Simulation summary

NaSrTeI (space group R3m), in the unit cell of NaCaTeI | DFT-PBEsol | lowest optical phonon at the zone centre (negative if imaginary): 68.33 cm⁻¹
Mg6Se5O (space group P31m) | DFT-PBEsol | shear modulus (Hill average): 16.46 GPa | Young's modulus (Hill average): 44.92 GPa | highest zone-centre vibration of the computed cell: 471.2 cm⁻¹ | energy of mixing from MgSe and MgO in the P63mc structure: 49.34 meV/atom | Poisson's ratio (Hill average): 0.364 | longitudinal speed of sound in a polycrystal: 4.796 km/s
dibismuth triselenide (space group P2_1/m) | vdW-DF3-opt1 (remark: doubtful: it includes the strain energy of another functional's geometry) | formation energy: -0.36 eV per atom [experimental value: Bi2Se3 (R-3m): formation enthalpy = -33.45 kcal/mol (298 K, thermochemical measurement)]
BaNi3Ag2 (space group P6/mmm), on the lattice of BaPt3Ag2 | vdW-DF2 (remark: doubtful) | lowest optical phonon at the zone centre (negative if imaginary): -97.61 cm⁻¹
strontium carbonate (space group C2/m) | DFT-HSE06 | theoretical band gap: 6.13 eV
CdSnTe2 (space group R-3m) | rSCAN | density of states within about 0.2 eV of the Fermi level: 0.215 states/eV per atom | mean Fermi velocity: 5.613 10⁵ m/s
calcium dioxide (space group Pna2_1), -3% equibiaxial strain in (001) | DFT-PBEsol | volume: 11.8 Å³ per atom
BeCu2GeSe3S (space group Cm) | DFT-r2SCAN (remark: doubtful: the gap is so narrow that the bands may be crossed or inverted) | theoretical band gap: 0.12 eV
Cs2NaAsBr5Cl (space group I4mm) | r2SCAN+D3(BJ) | theoretical band gap: 2.83 eV
magnesium carbodiimide (space group P6_3/mmc) | AFQMC | cohesive energy: 5.400 eV/atom
ScCdGaAl (space group Pmmm) | r2SCAN+SOC | formation energy: -0.40 eV per atom
YCu4Ga (space group Cmmm) | r2SCAN+SOC | volume: 15.0 Å³ per atom
KBaHgAs (space group F-43m) | LDA (VWN) | hole mass (harmonic mean over directions): 0.466 m_e
cotunnite-type strontium dihydride | PET-OMAD-S (machine-learned potential) (remark: without LO-TO splitting) | highest zone-center phonon frequency: 1043 cm⁻¹
YCu4Zn2 (space group I4/mmm), +1.5% equibiaxial strain in (001) | MS0 | density of states within about 0.2 eV of the Fermi level: 0.452 states/eV per atom
ScIn2GaN4 (space group C2/m) | DFT-r2SCAN | theoretical band gap: 1.35 eV
GaAl2N3 (space group P3m1), at 1.5 GPa | DFT (LDA) | theoretical band gap: 3.02 eV [experimental value: GaAl2N3 (alloy, P63mc): band gap = 4.87 eV (film, optical transmittance and reflectance)]
HfSn2O6 (space group P-31m), in the unit cell of HfPt2O6 | DFT-PBEsol | static dielectric constant: 15.4
Na2HgSiS4 (space group I-42m), -4.5% [110] uniaxial strain, lateral dimensions fixed | DFT (LDA) | energy relative to the unstrained cell: 12.84 meV/atom | uniaxial stress, positive in tension: -3.811 GPa
2H-tantalum disulphide (space group P6_3/mmc), +3% [11-20] uniaxial strain | rVV10 | lowest optical phonon at the zone centre (negative if imaginary): 24.12 cm⁻¹
2H-carborundum (space group P6_3mc), applied [1-100]–[11-20] shear of +3% | DFT-r2SCAN | lowest optical phonon at the zone centre (negative if imaginary): 268.5 cm⁻¹ | mean electronic relative permittivity: 6.596 | long-wavelength refractive index (mean over directions): 2.568 [experimental value: unstrained SiC (2H, P63mc): electronic permittivity = 6.84 (along c), refractive index = 2.6686 (at 500 nm)]
Ca3Ga2O6 (space group I4/mmm), under 6 GPa | DFT-r2SCAN (remark: without LO-TO splitting) | highest zone-center phonon frequency: 733 cm⁻¹
Ti4AsInN2 (space group P-6m2), in the unit cell of Ti4AuInN2 | DFT-HSE06 | theoretical band gap: 0.00 eV
GaAlN2 (space group P3m1), at 9 GPa | PET-OMAD-S (machine-learned potential) | mean lattice thermal conductivity at 300 K: 191.8 W/(m K) | lattice thermal conductivity across the c axis at 300 K: 221.1 W/(m K) | lattice thermal conductivity along the c axis at 300 K: 133.3 W/(m K) | mean lattice thermal conductivity at 300 K with a single isotope of each element: 212.0 W/(m K)
Ti2Al (space group P-62m) | DFT-HSE06 | volume: 16.6 Å³ per atom
Hf2Ta2C3 (space group I4/mmm) | SevenNet-0 (machine-learned potential) (remark: without LO-TO splitting) | highest zone-center phonon frequency: 669 cm⁻¹
BiAlTe3 (space group P21/m) | PET-OMAD-S (machine-learned potential) | lowest optical phonon at the zone centre (negative if imaginary): 39.57 cm⁻¹ | mean lattice thermal conductivity at 300 K: 1.031 W/(m K) | mean lattice thermal conductivity at 300 K with a single isotope of each element: 1.035 W/(m K)
RbLiCaTe2 (space group I-4m2) | DFT-PBEsol (remark: without LO-TO splitting) | highest zone-center phonon frequency: 277 cm⁻¹
NbMoN (space group P4/nmm) | DFT-HSE06 | lowest optical phonon at the zone centre (negative if imaginary): 146.7 cm⁻¹
Ca6SeTe2S3 (space group C2) | AM05 | theoretical band gap: 1.58 eV
Ba2Ni2Pt (space group P-3m1) | DFT (LDA) | volume: 27.8 Å³ per atom
L12 Mn3Ge | SevenNet-0 (machine-learned potential) | formation energy: -0.06 eV per atom